{"compound": "WSeS", "space_group": "P-6m2, hexagonal", "method": "PBE+D3(BJ)", "ρ_calc [g cm⁻³]": 8.772, "mean nearest-neighbour distance [Å]": 2.462, "lattice constant a [Å]": 3.215, "lattice parameter c [Å]": 24.94, "mean distance d_avg of the 6 nearest atoms from the W site [Å]": 2.472}
{"compound": "MnFeF4", "space_group": "Cmmm", "method": "MACE-MPA-0 (machine-learned potential)", "atomic volume [Å³ per atom]": 13.5}
{"compound": "HfPtSSe3", "system": "sheet", "method": "DFT-r2SCAN", "reciprocal of the direction-averaged inverse hole effective mass [m_0]": 0.327}
{"compound": "K3TaNb2O9", "space_group": "Cm, monoclinic", "method": "DFT-PBEsol", "lattice constant a [Å]": 5.666, "cell length b [Å]": 5.657, "lattice parameter c [Å]": 11.96, "ρ_calc [g cm⁻³]": 5.442, "mean nearest-neighbour distance [Å]": 2.092, "cell angle beta (conventional cell) [°]": 90.05}
{"compound": "BiPSe4", "space_group": "Cmcm, orthorhombic", "method": "DFT-PBE", "atomic volume [Å³ per atom]": 33.6}
{"compound": "In2PAs", "space_group": "R3m", "method": "PBE+D3", "E − E(Pca21) [meV atom⁻¹]": -91.24}
{"compound": "BiInSe3", "system": "ultrathin sheet, in-plane uniaxial ε = +1.2%, ⊥ shortest lattice translation", "method": "SevenNet-0 (machine-learned potential)", "elastic strain energy [meV atom⁻¹]": 0.618, "σ_2D (uniaxial, tensile positive) [N/m]": 0.550}
{"compound": "PbSeO3", "space_group": "P2_1/m, monoclinic", "system": "uniaxial strain ∥ [100]: +1%", "method": "rev-vdW-DF2", "conduction-band effective mass [m_0]": 0.49}
{"compound": "K4CdP2", "space_group": "R-3m, rhombohedral", "system": "uniaxial strain ∥ [11-20]: -0.8%", "expt.": "unstrained K4CdP2 (R-3m): highest zone-centre phonon 355 cm⁻¹ (powder, far-infrared absorption)", "method": "DFT-r2SCAN", "remark": "without LO-TO splitting", "ω_max(Γ) [cm-1]": 345}
{"compound": "ordered In0.5Ga0.5N", "space_group": "P-4m2, tetragonal", "system": "uniaxial strain ∥ [001]: +3%", "method": "DFT-PBEsol", "atomic volume [Å³ per atom]": 13.4}
{"compound": "Zn2Ga2S5", "space_group": "P-3m1, trigonal", "method": "PBE+D3(BJ)", "atomic volume [Å³ per atom]": 17.4}
{"compound": "Al4Se3", "space_group": "R-3m, rhombohedral", "method": "rev-vdW-DF2", "electronic density of states near the Fermi level (within about 0.2 eV) [states/eV per atom]": 0.366}
{"compound": "Ba2PbZr3O9", "space_group": "P4/mmm, tetragonal", "method": "MACE-MPA-0 (machine-learned potential)", "formation enthalpy [eV/atom]": -3.10}
{"compound": "CdSn5Se6", "space_group": "Cmm2, orthorhombic", "method": "DFT-r2SCAN", "remark": "doubtful: it includes the strain energy of another functional's geometry", "formation enthalpy [eV/atom]": -0.29}
{"compound": "Mn2Co2N", "space_group": "P4/mmm, tetragonal", "system": "+2% equibiaxial strain in (110)", "method": "DFT-PBEsol", "lattice constant a [Å]": 3.731, "lattice parameter c [Å]": 3.731, "ρ_calc [g cm⁻³]": 7.734, "mean nearest-neighbour distance [Å]": 2.012, "minimum first-shell coordination distance d_min of Co [Å]": 1.866, "d_max from Co to its first coordination shell [Å]": 2.679}
{"compound": "Pb4FeRuTa2O12", "space_group": "I4/mmm", "method": "DFT-PBEsol", "electronic density of states near the Fermi level (within about 0.4 eV) [states/eV per atom]": 0.183, "spin polarisation near the Fermi level [%]": -65.77, "largest on-site spin moment [μ_B]": 3.502}